Task: estimate the PBEsol result for ordered Sn0.1Si0.4Ge0.5 (space group I-4) (+1.6% uniaxial strain along [001]).
Answer: average volume per atom 22.8 Å^3/atom

Q: What does MACE-MPA-0 (machine-learned potential) give for Co2Ag (space group I4/mmm) (-2.4% biaxial strain in the (001) plane)?
A: The average volume per atom is 13.3 Å^3/atom.

Task: estimate the MACE-MPA-0+D3(BJ) (machine-learned potential) result for ordered Al0.75In0.25As (space group P-43m) (+1% uniaxial strain along [110]).
Answer: average volume per atom 24.1 Å^3/atom

Task: estimate the PBE result for Sr2TlAsI2 (space group P-6m2) (+1.5% biaxial strain in the (0001) plane).
Answer: average volume per atom 39.9 Å^3/atom

Task: estimate the LDA result for ordered MoSe1.25Te0.75 (space group Pm) (-1.5% biaxial strain in the (001) plane).
Answer: average volume per atom 21.1 Å^3/atom

Q: What does GFN1-xTB (tight binding) give for Si2CGe (space group P3m1) (-1.5% uniaxial strain along [0001])?
A: The average volume per atom is 16.4 Å^3/atom.

Q: What does LDA give for Sb3AsSe3 (space group R3m)?
A: The average volume per atom is 27.8 Å^3/atom.

Q: What does PET-OMAD-S (machine-learned potential) give for ordered Cd0.5Hg0.5Te (space group P-6m2) (remark: doubtful: it relaxed to a cell whose proportions differ from the given one's by over 8%)?
A: The average volume per atom is 32.8 Å^3/atom.

Q: What does r2SCAN+rVV10 give for Al3PAs2 (space group Imm2)?
A: The average volume per atom is 21.9 Å^3/atom.

Task: estimate the PBE result for dolomite-type MgCdC2O6 (space group R-3) (-1% biaxial strain in the (0001) plane).
Answer: average volume per atom 10.6 Å^3/atom
When unstrained MgCdC2O6 (R-3) is measured, the volume is 10.30 Å³/atom (diffraction).

Task: estimate the PBEsol result for LiVNCl (space group P-6m2).
Answer: average volume per atom 11.7 Å^3/atom

Task: estimate the PBEsol result for NaVOSe (space group Pmm2).
Answer: average volume per atom 18.9 Å^3/atom